DFT results

At the r2SCAN meta-GGA level, orthorhombic NbV3Mo2Si2 (Pmm2, no. 25) (+1.5% [010] uniaxial strain, lateral dimensions fixed) shows a density of states N(E) averaged over approximately EF ± 0.2 eV of 0.613 states/eV per atom, a strain energy per atom of 4.023 meV per atom and a σ (uniaxial, tension positive) of 5.982 GPa.
According to HSE06 hybrid DFT, trigonal Ti3TaSe8 (P-3m1, no. 164) (fixed Hf3TaSe8 cell) has a calculated energy band gap of 0.00 eV.
At the DFT (PBEsol) level, tetragonal Fe2Pt5Zn (I4/mmm, no. 139) (spins antiparallel between neighbouring (100) planes) shows a total magnetic moment per atom of 0.00 Bohr magnetons per atom.
At the DFT (PBEsol) level, MgHgSeTe (Pmm2) shows an effective mass of electrons of 0.06 m_e.
According to vdW-DF-cx, rhombohedral Rh3PtAl4 (R-3m, no. 166) (remark: doubtful: it includes the strain energy of another functional's geometry) has a formation energy from the elements of -1.00 eV/atom.
According to PET-OMat-S (machine-learned potential), Sn2BiInSe2S3 (Cm) has a formation energy from the elements of -0.40 eV/atom.
At the DFT (PBEsol) level, V5MnOs4 (P4/mmm) shows a K0 of 305 GPa.
Experiment gives GaNbO4 (C2) a volume of 12.59 Å³/atom (diffraction). According to r2SCAN meta-GGA, GaNbO4 (P1) has a V/N of 12.7 Å³/atom.
At the HSEsol level, orthorhombic silver sesquioxide (Ag2O3) (Fdd2, no. 43) shows a calculated energy band gap of 1.66 eV.
According to r2SCAN meta-GGA, VNbTaO6 (P42nm) (spins ferromagnetic) has a formation energy from the elements of -2.94 eV/atom.
According to AM05, Ta3Nb3Pt2 (Pmm2) has a density of states N(E) averaged over approximately EF ± 0.2 eV of 1.186 states/eV per atom.
At the rev-vdW-DF2 level, Mn2Cl2BrI (R3m) (+0.5% uniaxial strain along [0001]) shows a hole effective mass (harmonic mean over directions) of 0.665 m_e, a highest spin moment of any atom of 4.430 μB, a strain energy per atom of -0.013 meV per atom and a σ (uniaxial, tension positive) of 0.105 GPa.
At the r2SCAN meta-GGA level, Ti3SnO8 (P2) (+0.75% uniaxial strain along [100]) shows a V/N of 10.7 Å³/atom.
According to r2SCAN meta-GGA, trigonal Pb7HgSe7Te (P3m1, no. 156) has a density of states N(E) averaged over approximately EF ± 0.4 eV of 0.084 states/eV per atom.
At the HSE06+BSE level, monoclinic GeClBr (C2/m, no. 12) shows a refractive index n at 589 nm with electron-hole interaction of 2.465.
According to HSE12s, Al2Ge3 (Fmmm) has a calculated energy band gap of 0.00 eV.
According to DFT (PBEsol), rhombohedral CdHg3Zn3Se7 (R3m, no. 160) has a V/N of 26.0 Å³/atom.
According to DFT (PBEsol), tetragonal V4MnMo3 (P4/mmm, no. 123) (ordered P4/mmm structure with 33% unlike-atom pairs) has a density of states N(E) averaged over approximately EF ± 0.4 eV of 0.691 states/eV per atom and a total energy with respect to the Im-3m-ordered phase of -0.309 meV per atom.
In the lab, unstrained NpGa3 (Pm-3m) shows an ordered moment of 1.56 μB (polycrystal, for Np, 237Np Mössbauer hyperfine field). According to HSE06 hybrid DFT, tetragonal NpGa3 (P4/mmm, no. 123) (uniaxially strained by +1.5% along [110]) (remark: not the ground state) has a density of states N(E) averaged over approximately EF ± 0.4 eV of 0.336 states/eV per atom and a highest spin moment of any atom of 3.527 μB.
At the r2SCAN meta-GGA level, tetragonal ordered Ni3Si0.5Ge0.5 (P4/mmm, no. 123) (+2% [100] uniaxial strain, lateral dimensions fixed) shows a strain energy per atom of 4.273 meV per atom and a σ (uniaxial, tension positive) of 6.446 GPa.
At the r2SCAN meta-GGA level, orthorhombic Mg2Ga (Pnma, no. 62) shows a density of states N(E) averaged over approximately EF ± 0.4 eV of 0.286 states/eV per atom and a ΔE relative to P-62c of 6.49 meV per atom.
At the MACE-MPA-0 (machine-learned potential) level, trigonal Ba3ScTi2O9 (P-3m1, no. 164) shows a single-crystal elastic constant C44 of 71.78 GPa, an isotropic Poisson ratio (VRH) of 0.269, a vL (polycrystal) of 6.499 km/s, an aggregate shear-wave velocity VS of 3.655 km/s and a θD^el of 506.1 K.
According to DFT-LDA, trigonal Au3AgIn2 (P3m1, no. 156) has a calculated energy band gap of 0.00 eV.
At the TASK level, cubic neon (Ne) (Im-3m, no. 229) ((001) in-plane biaxial strain of +1%) (remark: doubtful) shows a hole effective mass (harmonic mean over directions) of 6.471 m_e.